Calculated properties

1. B82-AlZr$_2$ (space group P6$_3$/mmc): r²SCAN calculated VBM–CBM gap 0.00 eV [measured: AlZr2 (phase not stated): band gap 0 eV (metallic, no gap)]
2. CoGdSi$_3$ (space group Fmm2): PBEsol+SOC calculated VBM–CBM gap 0.00 eV
3. CdO$_4$Zn$_3$ (space group R3m), at 3 GPa: HSE calculated VBM–CBM gap 1.69 eV [measured: CdO4Zn3 (alloy, P63mc): band gap 2.46 eV (film, near-band-edge luminescence)]
4. Ag$_2$HfIn (space group Fm$\bar{3}$m): HSE calculated VBM–CBM gap 0.00 eV
5. RuRhPt2Al4 (space group P4mm): GGA-PBEsol calculated VBM–CBM gap 0.00 eV
6. Cd$_3$Pb$_2$SSe$_4$ (space group Imm2): HSE calculated VBM–CBM gap 1.09 eV
7. Al$_2$PSb (space group P3m1), at 4 GPa: HSE calculated VBM–CBM gap 1.06 eV
8. AlPd$_7$ (space group Fm$\bar{3}$m): DFT-LDA calculated VBM–CBM gap 0.00 eV
9. BaCaAu2Ag2 (space group P-3m1), at 8 GPa: r2SCAN+D3(BJ) calculated VBM–CBM gap 0.00 eV
10. AlMo$_2$Rh (space group I4/mmm): r²SCAN calculated VBM–CBM gap 0.00 eV
11. ZnSiN2 (space group R3m), on the lattice of ZnGeN2: HSE calculated VBM–CBM gap 1.55 eV
12. Pt$_5$S$_3$Se$_5$Te$_2$ (space group P3m1), at 4 GPa: optB88-vdW calculated VBM–CBM gap 0.00 eV